When Pt3Pd2Cu intermetallic [#164] (at 9 gigapascals) is calculated with r2SCAN meta-GGA, the cell length a is 2.713 Å, the c lattice constant is 13.29 Å, the density is 16.89 g/cc, the ⟨d_NN⟩ is 2.655 Å, the smallest first-neighbour distance of palladium is 2.713 Å and the first-shell Pd bond distance (max.) is 2.779 Å.
When GaTi4C2O [#187] is calculated with RPA@r2SCAN, the ΔH_f is -1.33 eV per atom.
We ran M06-SX on hexagonal perovskite barium nickel trioxide and found that its theoretical electronic band gap is 3.77 eV.
We ran r2SCAN+D3(BJ) on the molybdenum tungsten telluride MoW3Te8 [#2] and found that its N(E) within ~0.4 eV of E_F is 0.239 states/eV per atom and its relative energy vs. Pm ordering is -0.197 meV/atom.
We ran DFT (PBEsol) on GeSi4C4Sn [#82] (remark: without LO-TO splitting) and found that its highest optical phonon frequency at Γ is 761 1/cm.
When BSe (boron monoselenide) [#225] is calculated with r2SCAN+rVV10, the N(E) within ~0.2 eV of E_F is 0.244 states/eV per atom, the average electron speed at the Fermi level is 15.52 10⁵ m/s, the Hill-averaged shear modulus G_H is 85.60 GPa, the Young's modulus E in the Hill approximation is 208.2 GPa, the ΔE relative to R3m is 1134 meV/atom and the polycrystalline Poisson's ratio ν (Hill average) is 0.216.
When VCo intermetallic [#221] ([111] axis strained uniaxially by +3%) is calculated with DFT (PBEsol), the cell length a is 2.869 Å, the density is 7.732 g/cc, the ⟨d_NN⟩ is 2.463 Å, the smallest first-neighbour distance of vanadium is 2.463 Å, the first-shell V bond distance (max.) is 2.548 Å and the mean transverse strain ε_trans is -0.875 %.
When Al6Ba4O12Te [#217] (using the Sr4Al6O12Te cell parameters) is calculated with HSE06 hybrid DFT, the ⟨d_NN⟩ is 1.956 Å and the average of the 3 shortest interatomic distances from the Ba site is 2.651 Å.
When Sr4Te3 [R-3m] is calculated with HSE06 hybrid DFT, the theoretical electronic band gap is 0.00 eV.
When Ta5Mn4Fe intermetallic [#123] is calculated with DFT (PBEsol), the N(E) within ~0.2 eV of E_F is 0.406 states/eV per atom, the spin polarization near E_F is 38.94 %, the Hill-averaged shear modulus G_H is 106.8 GPa, the Young's modulus E in the Hill approximation is 281.2 GPa, the elastic constant C11 is 470.0 GPa and the elastic constant C12 is 145.9 GPa.
When C5FeO5 [C2/c] (at 0.5 GPa) is calculated with mBEEF (remark: doubtful), the m_h* (harmonic average over directions) is 6.870 m₀.
When Al3In2NP4 [#160] is calculated with r2SCAN meta-GGA, the cell volume per atom is 20.3 Å³/atom.
When the bismuth niobium oxide Bi3NbO7 [#20] (+0.8% equibiaxial strain in (010)) is calculated with r2SCAN meta-GGA, the cell length a is 7.948 Å, the lattice parameter b is 10.84 Å, the c lattice constant is 7.675 Å, the density is 8.356 g/cc, the ⟨d_NN⟩ is 2.130 Å and the smallest first-neighbour distance of oxygen is 1.906 Å.
We ran WC on ZnSiO3 [Ibam] (-1% uniaxial strain along [001]) and found that its theoretical electronic band gap is 3.58 eV.
We ran DD-RSH-CAM on the strontium lead oxide Sr4PbO5 [#79] and found that its theoretical direct band gap is 4.829 eV.
We ran rVV10 on C6H14N8NiO2 [#14] (at 4 gigapascals) and found that its cell volume per atom is 7.6 Å³/atom. Measurements on C6H14N8NiO2 (P21/c) at ambient pressure find a volume of 8.97 Å³/atom (100 K, diffraction).